Calculated properties

## Hf1 N2 Zr1 (space group P4/mmm)
SevenNet-0 (machine-learned potential) results
ΔHf: -1.75 eV atom⁻¹

## Zr2GeSiO8 (space group P-4m2), Al substituting for Zr, 1 in 4
DFT (PBE) results
net μ_spin per cell: 1 Bohr magnetons
maximum local spin moment: 0.107 Bohr magnetons

## Sb1 Sc1 Se2 Te1 (space group R3m)
PBE+D3(BJ) results
lowest ω_opt(Γ) (< 0 if imaginary): 52.20 cm-1

## monoclinic Nb6C5 (space group C2/m), oxygen incorporated on the carbon sublattice (O_C) (site 3 of 3), 6.67% O doping
DFT (PBE) results
electronic DOS in a window of about ±0.4 eV centered on the Fermi energy: 0.381 states/eV per atom

## Co1 Fe2(100) surface (space group Fmmm), 5.7 Å thick film
DFT (PBE) results
E_surf: 2.51 J/m^2

## Hf3 Se8 Zr1 (space group P-3m1)
r²SCAN+rVV10 results
hole effective mass (harmonic mean over directions): 0.398 mₑ

## 4H-SiC (space group P63mc), (10-10) surface, 5.3 Å film, hydrogen-capped
PBE+D4 results
VBM depth below vacuum: 5.11 eV

## Co2 Si2 Zr1(100) surface (space group I4/mmm), 3.7 Å thick film
DFT (PBE) results
work function Φ: 4.63 eV

## wurtzite zinc oxide(10-10) surface (space group P63mc), 8.4 Å thick film
HSE06@PBE results
VBM depth below vacuum: 7.34 eV
expt.: ionisation energy 7.82 eV ((10-10) face)

## Mo1 Ta2 W2(010) surface (space group Cm), 6.7 Å thick film
r²SCAN+rVV10 results
remark: doubtful: it includes the strain energy of another functional's geometry
E_surf: 3.52 J/m^2

## As2 Ca1 Ni2 (space group I4/mmm)
DFT (PBE) results
electronic DOS in a window of about ±0.2 eV centered on the Fermi energy: 0.523 states/eV per atom

## cuprite-type silver oxide(111) surface (space group Pn-3m), 10.7 Å thick film
DFT (LDA) results
average nearest-neighbour interatomic distance: 2.012 Å
distance between the top and bottom atomic planes of the slab: 9.339 Å
separation of the closest pair of atoms: 1.987 Å

## phenacite-type germanium nitride, carbon incorporated on the nitrogen sublattice (C_N) (site 1 of 2), 1 out of 16
DFT (PBEsol) results
net μ_spin per cell: 1 Bohr magnetons
maximum local spin moment: 0.373 Bohr magnetons

## Ni2 Si2 Y1 (space group I4/mmm), antimony incorporated on the silicon sublattice (Sb_Si), 1 out of 10
PET-MAD-S 1.6 (machine-learned potential) results
energy of substitution: 0.81 eV

## Co2NiSi6 (space group I4/mmm), (101) surface, 11.1 Å film
DFT (PBE) results
electronic DOS in a window of about ±0.2 eV centered on the Fermi energy: 0.382 states/eV per atom

## As4 La1 Sr2 Ta1(100) surface (space group C2/m), 7.1 Å thick film
DFT (r2SCAN) results
remark: doubtful: it includes the strain energy of another functional's geometry
E_surf: 1.26 J/m^2

## Fe1 Mo1 P1 Sb1 (space group Pm), tungsten incorporated on the molybdenum sublattice (W_Mo) (site 2 of 2), 25% W doping
DFT (r2SCAN) results
electronic DOS in a window of about ±0.4 eV centered on the Fermi energy: 0.635 states/eV per atom
spin polarization near the Fermi level: -14.96 %
net μ_spin per cell: 5.537 Bohr magnetons
maximum local spin moment: 1.785 Bohr magnetons

## epsilon-indium monoselenide (space group P-6m2), free-standing 2D crystal, 3-layer
PBE+D3(BJ) results
cleaving energy: 0.30 J/m^2

## Rh (space group Fm-3m)
DFT (r2SCAN) results
volume: 14.0 Å^3/atom
expt.: volume 13.75 Å³/atom (diffraction)

## Ba1 Hg1 (space group Pm-3m)
DFT (r2SCAN) results
lattice parameter a: 4.157 Å
expt.: a = 4.133 Å (CsCl type)

## C2 W1 Zr1(11-20) surface (space group P-6m2), 9.1 Å thick film
DFT (PBEsol) results
E_surf: 2.73 J/m^2

## silicon diselenide (SiSe2) (space group I-42d)
DFT (PBE) results
bulk modulus K: 19 GPa

## calcite-type aluminum orthoborate (space group R-3c), germanium incorporated on the boron sublattice (Ge_B), 1 out of 8
DFT (PBE) results
net μ_spin per cell: 1 Bohr magnetons
maximum local spin moment: 0.372 Bohr magnetons

## Al1 Ge2 Sb1 Te5 (space group P3m1), zinc incorporated on the aluminum sublattice (Zn_Al), 1 out of 4
rVV10 results
lattice parameter a: 4.260 Å
cell parameter along the c axis: 17.18 Å
average distance from the impurity site to the 6 nearest atoms: 3.167 Å
relative change in volume per atom: 0.554 %